First-principles data

crystal; symmetry; case; theory; average volume per atom [Å³/atom]; expt.
Al4In2NSb5; P3m1, #156; -; PBEsol; 27.6; -
ordered In0.5Ga0.5N; P-4m2, #115; -0.5% biaxial strain parallel to (001); PBE+D4; 13.4; -
Ge5Si; P2_1, #4; -; PBEsol; 19.9; -
β-tridymite silica; P6_3/mmc, #194; -1.2% biaxial strain parallel to (0001); PBEsol; 16.9; unstrained SiO2 (P63/mmc): volume 15.23 Å³/atom (diffraction)
wurtzite MgO; P63mc; -; PBE; 12.2; MgO (Fm-3m): volume 9.35 Å³/atom (300 K, diffraction)
Lu4O12Ti3; R-3, #148; at p = 8 GPa; r²SCAN; 10.6; -
Al8Mn4Zr; I4/mmm, #139; -; PBE; 14.2; -
AlCoMoTi; Pmmm, #47; -1.5% biaxial strain parallel to (010); PET-OMat-S (machine-learned potential); 13.8; -
AgCu2Ni; R-3m, #166; -; PBEsol; 12.5; -
AlAs3Ga2InSb; Pmm2, #25; -3% biaxial strain parallel to (010); GFN1-xTB (tight binding); 23.8; -
ordered Si0.5Ge0.5; Imm2, #44; uniaxial [100] strain of +0.8%; Tersoff (force field); 21.4; -
2H-copper gallium oxide; P6_3/mmc, #194; +0.8% biaxial strain parallel to (0001); MACE-MPA-0+D3(BJ) (machine-learned potential); 11.3; unstrained CuGaO2 (R-3m): volume 11.32 Å³/atom (diffraction)